Within LAK, orthorhombic Pt₃FeMn₂ [Cmmm] (in the Mn₂FeNi₃ lattice) is found to have a calculated energy gap of 0.00 eV.

orthorhombic ordered In₀.₂₅Sc₀.₂₅Al₀.₅N [Pmm2] was studied in PBE0, where its calculated energy gap equals 3.02 eV.

trigonal B₂AsSb [P3m1] ((0001)-plane biaxial strain: -0.8%) was studied in HSE06@PBE, where its calculated energy gap equals 1.17 eV.

tetragonal ordered PbZr₀.₅Ti₀.₅O₃ [P4mm] was studied in DFT-HSE06, where its calculated energy gap equals 3.78 eV.

trigonal AlGa₄YN₆ [P3m1] was studied in DFT-r2SCAN, where its calculated energy gap equals 2.15 eV.

m-HfO₂ ((001)-plane biaxial strain: -2.25%) was studied in DFT-r2SCAN, where its calculated energy gap equals 4.74 eV. When unstrained HfO2 (P21/c) is measured, the band gap is 5.9 eV.

Within DFT-PBE, AgCuAl [Imm2] (+3% uniaxial strain along [001]) is found to have a calculated energy gap of 0.00 eV.

Within HSE06@PBE, a two-dimensional crystal of BiHgSeS₂ is found to have a calculated energy gap of 1.36 eV.

Within DFT-HSE06, orthorhombic PbSrAsI [Pmm2] is found to have a calculated energy gap of 0.64 eV.

Within PBE0@PBE, MgCdZn2S4 [P3m1] (+1.5% uniaxial strain along [0001]) is found to have a calculated energy gap of 3.41 eV.

InGaSeTe [P-6m2] (+3.6% uniaxial strain along [11-20]) was studied in optB86b-vdW, where its calculated energy gap equals 0.00 eV.

A sheet of GaTe (+2% uniaxial strain in its plane, at right angles to a shortest lattice vector) was studied in DFT-PBEsol, where its calculated energy gap equals 1.53 eV.

monoclinic LaBa₂SbO₆ [C2/m] (under 3 GPa) was studied in HSE06@PBE, where its calculated energy gap equals 6.09 eV.

hexagonal CdS [P6₃mc] (in the HgS lattice) was studied in DFT-HSE06, where its calculated energy gap equals 2.04 eV. In the lab, unstrained CdS (P63mc) shows a band gap of 2.5 eV.

Within HSEsol, rhombohedral ordered Hg₀.₅Zn₀.₅S [R3m] is found to have a calculated energy gap of 1.35 eV.

rock-salt PbTe [Fm-3m] (+1.2% uniaxial strain along [001]) was studied in GW (G0W0 from PBE), where its calculated energy gap equals 1.07 eV. Experiment gives unstrained PbTe (cubic, Fm-3m) a band gap of 0.31 eV (298 K).